First-principles data

[MACE-MPA-0 (machine-learned potential)] CaH12O6Br2 (P321), +0.5% uniaxial strain along [0001]: volume = 11.4 Å³/atom; vs measured: unstrained CaH12O6Br2 (P321): volume 11.04 Å³/atom (diffraction)
[GGA-PBE] hexagonal BaVSe3 (P63/mmc): volume = 25.6 Å³/atom; vs measured: volume 24.87 Å³/atom (diffraction)
[MACE-MPA-0 (machine-learned potential)] Ta2W2CN (P2/m): formation energy = -0.45 eV/atom
[PBEsol+U] CoPtF4 (Cmmm), on the lattice of CoNiF4 (remark: doubtful: the run may have ended in a false, metastable or unconverged electronic or spin state): net magnetic moment = 0.17 μB/atom
[HSE06@PBE] ordered Sn0.2Si0.8C (P3m1): calculated band gap = 1.45 eV
[GGA-PBEsol] hcp Ru (P63/mmc), +1% biaxial strain in the (0001) plane: lattice constant a = 2.715 Å, lattice constant c = 4.225 Å, density = 12.45 g/cm³, mean distance to the nearest neighbour = 2.630 Å, shortest distance from Ru to its first shell of neighbours = 2.630 Å, longest distance from Ru to its first shell of neighbours = 2.715 Å; vs measured: unstrained Ru (P63/mmc): density 12.45 g/cm³ (wrought metal); unstrained Ru (hcp, P63/mmc): a = 2.71, c = 4.28 Å (298 K)
[MACE-MPA-0+D3(BJ) (machine-learned potential)] ordered InAl0.5Ga0.5Se3 (Cm): bulk modulus = 51 GPa
[GGA-PBE] Li2TbFe9 (R-3m): formation energy = 0.14 eV/atom
[DFT-LDA] GaAlO3 (R32), R32 order with 12% unlike pairs (remark: doubtful: it includes the strain energy of another functional's geometry): energy relative to the R-3 order = 7.907 meV/atom
[r²SCAN] Ca2Au2Pb (P4/mbm), -1% uniaxial strain along [110] (remark: doubtful): energy relative to the unstrained cell = 0.438 meV/atom
[GGA-PBEsol] ordered Ge0.5Si2.5N4 (R-3m), -2% biaxial strain in the (0001) plane: strain normal to the (0001) plane = 0.536 %
[GGA-PBE] Ni2GeBi (Amm2): lattice constant a = 3.167 Å, lattice constant b = 3.547 Å, lattice constant c = 12.28 Å
[HSE] SnS, freestanding sheet (remark: doubtful: the k-points may have missed a band edge, or a crossing of bands): calculated band gap = 1.94 eV
[GGA-PBE] CdZnTe2 (P3m1): hole mass (harmonic mean over directions) = 0.180 m_e
[PBE+D3(BJ)] hexagonal HgO: formation energy = -0.35 eV/atom; vs measured: formation enthalpy -21.4 kcal/mol (hexagonal, 298 K)
[GGA-PBEsol] AlTaS4 (Cmmm), +1% uniaxial strain along [100]: longest distance from S to its first shell of neighbours = 2.533 Å, mean transverse strain = -0.139 %
[GGA-PBEsol] MoCo3GeSi3 (R3), at 6 GPa: volume = 11.7 Å³/atom
[PET-OMat-S (machine-learned potential)] ordered Si0.5Sn0.5 (R3m), +1.8% shear strain between [1-100] and [11-20]: energy relative to the unstrained cell = 0.844 meV/atom, shear stress = 0.566 GPa
[rigid-ion Morse (force field)] ordered Zr0.5Ti0.5O2 (P-4m2), at 4 GPa: volume = 10.9 Å³/atom
[PET-MAD-S 1.6 (machine-learned potential)] ScAlGa6O12 (P1): volume = 10.7 Å³/atom
[DFT-LDA] ordered Hf0.25Ti0.75O2 (C222) (remark: doubtful): hole mass (harmonic mean over directions) = 2.307 m_e
[MACE-MPA-0 (machine-learned potential)] LiNb2O5 (Cmcm) (remark: without LO-TO splitting): highest zone-center phonon frequency = 656 cm-1
[HSE06@PBE] MgSiSb2 (Pna21): calculated smallest direct gap = 1.527 eV
[r²SCAN+rVV10] Sb2RuCoO6 (P4mm): net magnetic moment = 0.36 μB/atom